When TiNb (space group Pm-3m, cubic) is calculated with WC (remark: doubtful), the average v_F is 3.920 10⁵ m/s. When L12 Ni3Ge is calculated with r2SCAN, the average v_F is 1.672 10⁵ m/s, the polycrystalline shear modulus in the Voigt-Reuss-Hill approximation is 95.76 GPa, the VRH-averaged elastic modulus E is 250.0 GPa, the C11 is 307.8 GPa, the C12 is 166.9 GPa and the C44 is 117.6 GPa. As measured, it has a C11 of 263 GPa (single crystal), a C12 of 143 GPa (L12) and a C44 of 103 GPa (single crystal). When WSe3 (space group Pm-3m, cubic) is calculated with WC (remark: doubtful), the average v_F is 5.572 10⁵ m/s. We ran PBEsol on L12-ordered Fe3Pd (remark: doubtful) and found that its average v_F is 2.933 10⁵ m/s. We ran WC on GaSn3 (space group Fm-3m, cubic) (remark: doubtful) and found that its average v_F is 9.191 10⁵ m/s. We ran TPSS on ZrRuN2 (space group P-6m2, hexagonal) (remark: doubtful) and found that its average v_F is 2.696 10⁵ m/s. We ran AM05 on hcp Pt (space group P6_3/mmc, hexagonal) and found that its average v_F is 3.777 10⁵ m/s and its energy relative to fcc is 70.33 meV/atom. When RuCoNi (space group I4mm, tetragonal) (on the lattice of FeCoNi) is calculated with PBEsol, the average v_F is 3.000 10⁵ m/s and the spin polarisation near the Fermi level is 1.19 %. We ran LDA on alpha-Co (space group P6_3/mmc, hexagonal) (+3.6% biaxial strain in the (0001) plane, other dimensions held) (remark: doubtful) and found that its average v_F is 3.253 10⁵ m/s. We ran PBE on B2 ZnAu (remark: doubtful) and found that its average v_F is 14.86 10⁵ m/s. When BaAs2 (space group P6/mmm, hexagonal) (on the lattice of BaSi2) is calculated with TPSS (remark: doubtful), the average v_F is 7.047 10⁵ m/s. When CuAlAsCl (space group R3m, rhombohedral) is calculated with PBE+D3, the average v_F is 9.431 10⁵ m/s. We ran PW91 on LuIn3 (space group Pm-3m, cubic) and found that its average v_F is 7.895 10⁵ m/s. We ran PBEsol on half-Heusler NbCoSb and found that its average v_F is 2.082 10⁵ m/s. We ran PBE on HgMnSTe (space group P4/mmm, tetragonal) (at 1.5 GPa) and found that its average v_F is 6.796 10⁵ m/s, its spin polarisation near the Fermi level is 37.50 % and its maximum atom-resolved spin moment is 4.369 μB. When TaNbAsP (space group Imm2) is calculated with r2SCAN+rVV10, the average v_F is 3.510 10⁵ m/s. When L12 Ni3Si is calculated with revTPSS, the average v_F is 1.690 10⁵ m/s. When MgGePBi (space group R3m, rhombohedral) (at 8 GPa) is calculated with r2SCAN, the average v_F is 9.760 10⁵ m/s. When TiAl (space group P4/nmm) (-1.5% uniaxial strain along [100], other dimensions held) is calculated with PBEsol (remark: doubtful), the average v_F is 2.695 10⁵ m/s. We ran PBE on fcc Ag and found that its average v_F is 13.91 10⁵ m/s, its polycrystalline shear modulus in the Voigt-Reuss-Hill approximation is 27.94 GPa, its VRH-averaged elastic modulus E is 76.09 GPa, its C11 is 111.6 GPa, its C12 is 81.48 GPa and its C44 is 42.21 GPa. Measurements on Ag (Fm-3m) find a shear modulus of 30 GPa (fcc), a Young's modulus of 76 GPa (fcc, 293 K), a C11 of 124 GPa (A1, single crystal, 298 K, adiabatic), a C12 of 93 GPa (single crystal, 300 K) and a C44 of 46 GPa (single crystal, 300 K). When BaBi2 (space group P6/mmm, hexagonal) (on the lattice of BaSb2) is calculated with LDA (remark: doubtful), the average v_F is 5.481 10⁵ m/s. When Cu3Ge (space group P-6m2) is calculated with PBEsol (remark: doubtful), the average v_F is 8.509 10⁵ m/s. When Au3Cd (space group Pm-3m, cubic) is calculated with vdW-DF-C09 (remark: doubtful), the average v_F is 11.61 10⁵ m/s. When MnTe (space group P6_3/mmc, hexagonal) (+1% biaxial strain in the (11-20) plane) is calculated with PBE+rVV10L, the average v_F is 3.453 10⁵ m/s and the maximum atom-resolved spin moment is 3.747 μB. As measured, MnTe (P63/mmc) has an ordered moment of 4.62 μB (for Mn, at 2 K, by neutron diffraction, on a single crystal).